First-principles data

With r2SCAN+rVV10, we obtain for C$_{12}$H$_8$INO$_2$ (space group Fdd2, No. 43) an average volume per atom of 11 Å3/atom. Experimentally, it has a volume of 11.64 Å³/atom (293 K, diffraction). With r²SCAN, we obtain for Zn$_2$Mg$_9$Ca$_3$ (space group Immm, No. 71) an average volume per atom of 25 Å3/atom. Calculations on Ir$_3$NiBa$_2$O$_{12}$ (space group C2/m, No. 12) with r2SCAN+U yield an average volume per atom of 13 Å3/atom. With r²SCAN, we obtain for Nb5Cr4Ru (space group P4/mmm) an average volume per atom of 15 Å3/atom. With r2SCAN+U, we obtain for CaNi2O4 (space group C2/c) an average volume per atom of 11 Å3/atom. Calculations on Ir$_9$LaCa$_2$ (space group R-3m, No. 166) with r²SCAN yield an average volume per atom of 18 Å3/atom. With r²SCAN, we obtain for Cu5Cl7 (space group P-1) an average volume per atom of 21 Å3/atom. Calculations on HfRuGe2 (space group Pbam) with r²SCAN yield an average volume per atom of 16 Å3/atom. With r²SCAN, we obtain for Y3SbS6 (space group Cmc21) an average volume per atom of 24 Å3/atom. Calculations on ScNd$_2$Si$_2$ (space group P4/mbm, No. 127) with r²SCAN yield an average volume per atom of 24 Å3/atom. With r2SCAN+rVV10, we obtain for NiYBaSe$_3$ (space group Cmcm, No. 63) an average volume per atom of 25 Å3/atom. With r2SCAN+U+rVV10, we obtain for MoLi$_3$Br$_8$ (space group P2, No. 3) an average volume per atom of 26 Å3/atom. Calculations on Ga$_{12}$MgSc$_3$ (space group P4/mmm, No. 123) with r²SCAN yield an average volume per atom of 17 Å3/atom. With r2SCAN+U, we obtain for CrMnY$_2$O$_6$ (space group P2$_1$/c, No. 14) an average volume per atom of 11 Å3/atom. With r2SCAN+U, we obtain for VAlLa$_2$O$_6$ (space group P2$_1$/c, No. 14) an average volume per atom of 12 Å3/atom. Calculations on GaPd$_5$Sb (space group P4/mmm, No. 123) with r²SCAN yield an average volume per atom of 17 Å3/atom.